DFT results

hexagonal VHf6As2 (P-62m), (10-10) slab, thickness t = 6.4 Å by DFT-r2SCAN → work function φ 3.76 eV
tetragonal AlHf8 (I4/mmm), (001) slab, thickness t = 4.3 Å by DFT-r2SCAN → work function φ 3.75 eV
monoclinic HfSc2Ca3As6 (C2/m), (010) slab, thickness t = 17.7 Å by DFT-HSE06 (remark: doubtful: this k-mesh is coarse for a metal) → work function φ 4.34 eV
monoclinic TiZrHf2N4 (C2/m), (010) slab, thickness t = 4.7 Å by DFT-r2SCAN → work function φ 3.36 eV
monoclinic Sn3HgSbP (P21/m), (010) slab, thickness t = 6.0 Å by GAM → work function φ 4.10 eV
tetragonal ZnCaBa (P4/mmm), (110) slab, thickness t = 8.2 Å by DFT-r2SCAN → work function φ 2.63 eV
tetragonal GaZn2Ti3 (P4/mmm), (110) slab, thickness t = 7.9 Å by DFT-HSE06 → work function φ 4.00 eV
tetragonal Cu4Y (I4/mmm), (001) slab, thickness t = 8.9 Å by optB86b-vdW → work function φ 3.64 eV
Rh3Zn2Al (Cmmm), (010) surface, 12.6 Å film by DFT-r2SCAN → work function φ 4.84 eV
Mg6MnGa2 (P-62m), (10-10) surface, 6.9 Å film by DFT-PBEsol (remark: not the ground state) → work function φ 3.89 eV
monoclinic Sn3GaPt2Ca2 (Cm), (010) slab, thickness t = 8.7 Å by DFT-HSE06 → work function φ 3.96 eV
VFe2Pt2, (001) film, about 8 Å thick ({110} on the underlying tetragonal axes), with Ir for the outermost Pt by vdW-DF-C09 (remark: doubtful) → work function φ 4.30 eV
orthorhombic Zr3HfN2 (Amm2), (010) slab, thickness t = 7.6 Å by r²SCAN+SOC → work function φ 3.33 eV
HfZr4C4 (I4/m), (101) surface, 11.8 Å film by r²SCAN+SOC → work function φ 2.87 eV
NiAl (P3m1), (11-20) surface, 8.2 Å film by DFT-r2SCAN → work function φ 4.33 eV; vs measured: NiAl (CsCl structure (B2), Pm-3m): work function = 4.81 eV ((110) face, photoemission low-energy cutoff)
CaPdCuZn (R3m), (11-20) surface, 4.3 Å film by r²SCAN+D3(BJ) → work function φ 3.91 eV
monoclinic Ga4YMg2 (C2/c), (001) slab, thickness t = 8.7 Å by DFT-HSE06 → work function φ 3.92 eV
Mn3Au4 (I4/mmm), (110) surface, 9.3 Å film by DFT-PBEsol (remark: not the ground state) → work function φ 4.81 eV
cubic FeTa (Pm-3m), (110) slab, thickness t = 6.4 Å by DFT-PBEsol → work function φ 4.60 eV
ZrTiSe2Te2, As substituting for Te (site 4 of 4) in a sheet, 1 in 12 by HISS → work function φ 5.61 eV
tetragonal In2AuBaGe (I4mm), (100) slab, thickness t = 7.0 Å by DFT (LDA) → work function φ 3.89 eV
PbO2, (010)-oriented film, thickness ≈ 15 Å, Se substituted for the outermost O by DFT-HSE06 → work function φ 5.64 eV
hexagonal Sn3Pd2PtY3 (P-62m), (10-10) slab, thickness t = 12.9 Å by DFT-PBEsol → work function φ 3.31 eV
tetragonal Rh5Hf4Sc (P4/mmm), (110) slab, thickness t = 4.6 Å by DFT (LDA) → work function φ 3.74 eV
U2Pt2In (P42/mnm), (100) surface, 14.8 Å film by DFT-r2SCAN (remark: doubtful) → work function φ 3.39 eV
AlCuCoIr, (110)-oriented film, thickness ≈ 8 Å, Ru substituted for the outermost Al by HSE03 (remark: doubtful) → work function φ 4.93 eV
tetragonal Ga5MoSc2 (I4mm), (100) slab, thickness t = 6.1 Å by DFT-PBEsol → work function φ 4.34 eV
trigonal Cu2Pd3Mg (P-3m1), (10-10) slab, thickness t = 3.7 Å by DFT-PBEsol (remark: doubtful: the k-mesh, or the interpolation on it, may be too coarse) → work function φ 4.85 eV
rhombohedral Sn2Ag4Se5 (R-3m), (10-11) slab, thickness t = 3.6 Å by DFT-PBEsol → work function φ 5.37 eV
tetragonal PdCo3 (I4/mmm), (100) slab, thickness t = 3.6 Å by DFT-r2SCAN → work function φ 4.55 eV
CrRh2, (010) film, about 14 Å thick ({10-10} on the underlying hexagonal axes), with Ir for the outermost Rh by DFT-HSE06 → work function φ 5.60 eV
hexagonal Hf4GePN2 (P-6m2), (11-20) slab, thickness t = 8.2 Å by DFT-PBEsol → work function φ 3.58 eV